{"compound": "RbZn2BO3Cl2", "space_group": "R32", "method": "AM05", "calculated minimum vertical band gap [eV]": 4.524}
{"compound": "Ga2AlN3", "space_group": "P3m1", "system": "[1-100]–[0001] shear strain: +6.75%", "method": "PBE0@PBE", "calculated minimum vertical band gap [eV]": 3.900, "experiment": "Ga2AlN3 (alloy, P63mc): band gap 4.09 eV (film, photoluminescence peak)"}